Calculated properties

At the DFT-r2SCAN level, Rh4Co3Li (space group I4/mmm, #139) shows a maximum on-site magnetic moment of 2.39 μ_B, a volume magnetization μ_0M of 1.25 T, an unsigned degree of spin polarisation at E_F of 72 % and an energy gain of the FM state over the most stable alternative spin configuration of 258 meV per magnetic atom.
According to DFT-r2SCAN, TbNaO2 (space group C2/m, #12) has a ρ_calc of 6.46 g/cm³.
According to DFT-r2SCAN, HgIn2S4 (space group I-42m) has an E_form of -0.6 eV per atom.
At the DFT-r2SCAN level, TcTaTi (space group P3m1, #156) shows a ρ_calc of 11.22 g/cm³, an energy above the convex hull of competing phases of 109 meV atom⁻¹, a cohesive energy (E_coh) of 6.62 eV per atom and an electronic density of states at the Fermi level N(E_F) of 0.91 per eV per atom.
At the DFT-HSE06 level, Zr3O4TeS (space group P4mm, #99) shows a computed electronic band gap of 1.0 eV.
According to DFT-r2SCAN, Ta5B3N (space group P21/m, #11) has a volume per atom of 12 Å³/atom.
At the r2SCAN+rVV10 level, Ba6N3Br2Cl (space group P-3m1, #164) shows a volume per atom of 28 Å³/atom.
According to DFT-HSE06, InTa3O9 (space group C2) has a computed electronic band gap of 4.5 eV.
At the DFT-r2SCAN level, B2 LuAu (space group Pm-3m) shows a shear modulus of 41 GPa and a Young modulus of 109 GPa.
According to r2SCAN+U, IrFeYO6 (space group P312, #149) has a volume per atom of 12 Å³/atom.
At the DFT-r2SCAN level, α-Ti (space group P63/mmc) shows a shear modulus of 54 GPa and a Young modulus of 139 GPa. Experiment gives Ti (P63/mmc) a shear modulus of 44 GPa and a Young's modulus of 116 GPa (hcp).
At the DFT-r2SCAN level, HfLuAs2 (space group P-4m2, #115) shows a ρ_calc of 7.27 g/cm³, an energy above the convex hull of competing phases of 621 meV atom⁻¹, a cohesive energy (E_coh) of 4.91 eV per atom and an electronic density of states at the Fermi level N(E_F) of 0.58 per eV per atom.